C2H8I2N4S2 (C2/c): theory against experiment

### Volume
| source | value | notes |
|---|---|---|
| r2SCAN+rVV10 | 13.92 Å³/atom | calculated |
| measured | 14.51 Å³/atom | diffraction |